Simulation summary

## tetragonal BaSnZr₂O₆ (P4/mmm), at 2 GPa
MACE-MPA-0 (machine-learned potential) results
volume: 14.9 Å³/atom

## orthorhombic YScAlN₃ (Imm2), at 4 GPa
GGA-PBEsol results
hole mass (harmonic mean over directions): 0.415 m_e

## hexagonal titanium orthosilicate (P6̄m2)
SevenNet-l3i5+D3(BJ) (machine-learned potential) results
volume: 20.8 Å³/atom

## rhombohedral AgCu₅Al₂ (R3̄m)
EAM (force field) results
volume: 13.8 Å³/atom

## Ag2PdSn (F-43m)
MACE-MPA-0 (machine-learned potential) results
shear modulus (Hill average): 13.69 GPa
Young's modulus (Hill average): 39.05 GPa
elastic constant C11: 89.21 GPa
elastic constant C12: 87.00 GPa
elastic constant C44: 40.49 GPa
Poisson's ratio (Hill average): 0.426

## rhombohedral Y₄AlN₅ (R3̄m)
optB88-vdW results
remark: doubtful: it includes the strain energy of another functional's geometry
formation energy: -1.97 eV/atom

## hexagonal Mo₂NbN₃ (P6̄), on the lattice of Ta2NbN3
r²SCAN results
mean distance to the nearest neighbour: 2.056 Å
mean distance from the Mo site to its first shell of neighbours: 2.117 Å

## tetragonal La₂Mn₂O₃Se₂ (I4/mmm), -3% uniaxial strain along [100]
GGA-PBEsol results
calculated band gap: 0.00 eV
experiment: unstrained La2Mn2O3Se2 (I4/mmm): optical gap 1.56 eV (single crystal, dark exciton)

## HgTe (F-43m)
GGA-PBEsol results
formation energy: -0.12 eV/atom
experiment: formation enthalpy -33.9 kJ/mol, or -0.176 eV/atom (298 K)

## tetragonal perovskite barium titanate
GGA-PBEsol results
formation energy: -3.19 eV/atom
experiment: formation enthalpy -1647 kJ/mol, or -3.414 eV/atom (298 K)

## CdZnTe2 (P3m1)
PBE+U results
volume: 32.7 Å³/atom

## trigonal VZrTiN₃ (P3m1)
GGA-PBEsol results
lattice constant a: 3.040 Å
lattice constant c: 7.375 Å
density: 6.526 g/cm³
mean distance to the nearest neighbour: 2.118 Å
shortest distance from V to its first shell of neighbours: 2.079 Å
longest distance from V to its first shell of neighbours: 2.095 Å

## ScGaO3 (P63/mmc), -1% uniaxial strain along [0001]
GGA-PBEsol results
mean transverse strain: 0.325 %

## Nb3CrCo2B (Fd-3m)
GGA-PBE results
largest spin moment on one atom: 0.010 μB

## rhombohedral Li₃CuNi₃O₈ (R3̄m)
GGA-PBE results
remark: doubtful
net magnetic moment: 0.26 μB/atom

## KLiTa2O6 (R3), +1% uniaxial strain along [0001]
GGA-PBEsol results
remark: doubtful
hole mass (harmonic mean over directions): 1.870 m_e